crystal, symmetry, system, method, remark, result, measured
Ni5U, "F-43m, no. 216", -, r2SCAN, -, E_form -0.21 eV/atom, "formation enthalpy = -237.2 kJ/mol, or -0.4098 eV/atom (295 K, solution calorimetry in liquid aluminium)"
Al7MnGd8O24, "P-1, no. 2", -, r2SCAN, the magnetic order is undecided, magnetic moment per atom 0.60 μB per atom, -
ordered Zr0.2Ti0.8Be, "P4/mmm, no. 123", -, r2SCAN+rVV10, -, crystal density 4.15 g/cc; decomposition energy (negative if stable) 43 meV atom⁻¹; E_coh 4.65 eV/atom; density of states at the Fermi energy 0.21 per eV per atom, -
Ca3Ga2O6, P21/c, -, PBEsol, -, bulk modulus K 84 GPa, -
Ga15AuSe40, "P1, no. 1", -, r2SCAN+rVV10, -, crystal density 5.08 g/cc; decomposition energy (negative if stable) 39 meV atom⁻¹; E_coh 3.24 eV/atom, -
Ta7Nb8PbC16, P-1, -, r2SCAN, -, G-modulus 195 GPa; modulus of elasticity in tension 478 GPa, -
MgZnSn2O6, R3, -, r2SCAN, -, crystal density 6.28 g/cc; decomposition energy (negative if stable) 26 meV atom⁻¹; E_coh 4.70 eV/atom, -
HgTl2Sb, P4/mmm, -, r2SCAN+rVV10, -, bulk modulus K 44 GPa, -
VInCl3, "P6_3cm, no. 185", -, r2SCAN+rVV10, -, crystal density 3.75 g/cc; decomposition energy (negative if stable) 6 meV atom⁻¹; E_coh 3.76 eV/atom, -
Sn2Dy2O7, "Fd-3m, no. 227", -, r2SCAN, -, V/N 12.7 Å³/atom, -
La2Zr2O7, Fd-3m, "ion: Cu, by: interstitial, directions: 1", "a search for hops corrected in HSE06 (with a learned potential, which alone relaxed some or all structures)", -, lowest barrier to long-range interstitial Cu migration with the HSE06 hybrid functional 1.197 eV, -
LaNi2Al3, P6/mmm, "(20-21) surface, no spin", r2SCAN, -, E_vac − EF 3.63 eV, -